Computed values

PBE gives monoclinic ordered In0.5Ga1.5O3 (space group Cm) a volume of 11.8 Å³/atom. As measured, SiC (R3m) has a volume of 10.34 Å³/atom (diffraction). GFN1-xTB (tight binding) gives 4H-SiC (space group P63mc) a volume of 11.3 Å³/atom. Measurements on unstrained MoS2 (R3m) find a volume of 17.68 Å³/atom (diffraction). PBE+D3(BJ) gives rhombohedral MoS2 ([0001] axis strained uniaxially by +1%) a volume of 17.3 Å³/atom. PBEsol gives Y6CoBr10 (space group P-1) a volume of 30.0 Å³/atom. PBEsol predicts that TiW3Al2C2 (space group P-3m1) (P-3m1 order with 17% unlike pairs) has a volume of 13.1 Å³/atom. PBE gives WNbCSi (space group R3m) a volume of 13.7 Å³/atom. As measured, CdAg (Pm-3m) has a volume of 18.46 Å³/atom (diffraction). LAK gives CdAg (space group Pm-3m) a volume of 20.9 Å³/atom. Experimentally, Al (Fm-3m) has a volume of 16.60 Å³/atom (diffraction). PBEsol gives bcc Al a volume of 16.6 Å³/atom. PBE+D3 gives rhombohedral ordered InP0.5Sb0.5 (space group R3m) a volume of 30.9 Å³/atom. When unstrained CdF2 (Fm-3m) is measured, the volume is 13.03 Å³/atom (diffraction). PET-OMat-S (machine-learned potential) gives fluorite CdF2 (space group Fm-3m) ((111) biaxial strain, ε = +2%) a volume of 14.0 Å³/atom. PBEsol gives cubic HgMgF3 (space group Pm-3m) a volume of 12.8 Å³/atom. PBE predicts that ScSbTe3 (space group Immm) (at 4 GPa) has a volume of 28.5 Å³/atom. r2SCAN gives orthorhombic Nb2Se5 (space group Pbam) a volume of 30.3 Å³/atom. PBE gives monoclinic Zn9CrMg4 (space group C2/m) a volume of 17.2 Å³/atom. rVV10 predicts that trigonal Ge2Sc2Te5 (space group P-3m1) ([1-100] axis strained uniaxially by +1%) has a volume of 29.9 Å³/atom. PBEsol predicts that Li2Zn3Te4 (space group P-43m) has a volume of 26.0 Å³/atom.